Simulation summary

1. orthorhombic TaPt₂Si₃ [Pmc2₁, orthorhombic]: optB88-vdW density of states within about 0.4 eV of the Fermi level 0.291 states/eV per atom
2. trigonal TaNbCN [P3m1, trigonal]: LDA density of states within about 0.4 eV of the Fermi level 0.474 states/eV per atom, energy relative to the Imm2 order -0.573 meV/atom
3. VW3S7Se [P3m1], on the lattice of NbW3S7Se: LDA density of states within about 0.4 eV of the Fermi level 0.222 states/eV per atom
4. orthorhombic TaW₂MoS₈ [Pmm2, orthorhombic], under +6.75% shear between [100] and [001]: PBE density of states within about 0.4 eV of the Fermi level 0.215 states/eV per atom
5. trigonal MnFe₂Ni₉ [P3̄m1, trigonal], +1.5% uniaxial deformation along [11̄00]: PBEsol density of states within about 0.4 eV of the Fermi level 0.845 states/eV per atom, spin polarisation near the Fermi level -35.38 %, largest spin moment on one atom 3.195 μB, energy relative to the unstrained cell 2.147 meV/atom, uniaxial stress, positive in tension 4.248 GPa
6. orthorhombic CoNi₃Si₈ [Pmmm, orthorhombic], (001)-plane biaxial strain: +0.75%: vdW-DF2 density of states within about 0.4 eV of the Fermi level 0.200 states/eV per atom
7. orthorhombic MnFe₂Pt₃Ni₆ [Pmm2, orthorhombic]: PBEsol density of states within about 0.4 eV of the Fermi level 0.854 states/eV per atom, spin polarisation near the Fermi level -30.39 %, largest spin moment on one atom 3.359 μB
8. Ru2Co2Cu3Al7 [P4mm], at 12 GPa: LDA (VWN) density of states within about 0.4 eV of the Fermi level 0.382 states/eV per atom
9. hexagonal Mn₅Si₃: PBEsol density of states within about 0.4 eV of the Fermi level 0.963 states/eV per atom, spin polarisation near the Fermi level 0.39 %, largest spin moment on one atom 2.658 μB [observed: ordered moment 2.3 μB (for Mn, the largest of the sites' moments)]
10. orthorhombic Nb₃HfO₈ [C222, orthorhombic], lattice fixed to that of Nb₃TiO₈: BLYP density of states within about 0.4 eV of the Fermi level 0.333 states/eV per atom
11. Si8C7Ge [Pm], +1.5% uniaxial strain along [001]: PBE density of states within about 0.4 eV of the Fermi level 0.085 states/eV per atom, energy relative to the unstrained cell 2.518 meV/atom, uniaxial stress, positive in tension 4.683 GPa
12. cubic SrVO₃: WC density of states within about 0.4 eV of the Fermi level 0.320 states/eV per atom
13. monoclinic Pt₂Ni₆GeSi₇ [Pm, monoclinic], (001)-plane biaxial strain: -3%: r²SCAN density of states within about 0.4 eV of the Fermi level 0.316 states/eV per atom, energy relative to the unstrained cell 23.10 meV/atom, mean in-plane stress, positive in tension -9.609 GPa
14. hexagonal MgCr₆Al₂GaAs₃ [P6̄m2, hexagonal], (0001)-plane biaxial strain: -0.5%: PBE density of states within about 0.4 eV of the Fermi level 0.705 states/eV per atom, energy relative to the unstrained cell 0.848 meV/atom, mean in-plane stress, positive in tension -1.843 GPa
15. tetragonal Y₃Al₂ [P4₂/mnm, tetragonal]: LDA density of states within about 0.4 eV of the Fermi level 1.166 states/eV per atom
16. hexagonal W₃AlC₂ [P6₃/mmc, hexagonal]: PBE density of states within about 0.4 eV of the Fermi level 0.671 states/eV per atom, shear modulus (Hill average) 100.6 GPa, Young's modulus (Hill average) 264.6 GPa, elastic constant C11 372.4 GPa, elastic constant C12 162.9 GPa, elastic constant C13 176.8 GPa